First-principles data

r2SCAN+rVV10 gives S2 Se1 Sn1 Ti1 [Pnma] an average volume per atom of 22 Å³ per atom.
DFT (r2SCAN) predicts that iridium [Pm3̄n] has an average volume per atom of 15 Å³ per atom. In the lab, Ir (Fm-3m) shows a volume of 14.15 Å³/atom (diffraction).